m-GaTe by PET-MAD-S 1.6+D3(BJ) (machine-learned potential) -> V/N 30.3 Å³/atom [measured: volume 29.94 Å³/atom (diffraction)]
ordered KFeAl$_{0.5}$Ga$_{0.5}$H$_6$ (C2, no. 5) by r²SCAN -> V/N 10.4 Å³/atom
Sr$_3$WS$_6$ (C2/m, no. 12) by r²SCAN -> V/N 25.7 Å³/atom
AgHSe (Cc, no. 9) by PET-OMAD-S (machine-learned potential) -> V/N 18.4 Å³/atom
RuSn2 (I4/mcm), -0.8% uniaxial strain along [100] by PET-OMat-S (machine-learned potential) -> V/N 20.0 Å³/atom [measured: unstrained RuSn2 (I4/mcm): volume 19.37 Å³/atom (diffraction)]
Ag$_8$Cu (P$\bar{3}$m1, no. 164) by GFN1-xTB (tight binding) -> V/N 18.4 Å³/atom
D019 Mn$_3$Ga (P6$_3$/mmc, no. 194) by GGA-PBEsol -> V/N 11.3 Å³/atom
SrPbF$_6$ (R$\bar{3}$, no. 148) by GAM -> V/N 23.0 Å³/atom [measured: SrPbF6 (P42/mmc): volume 15.20 Å³/atom (diffraction)]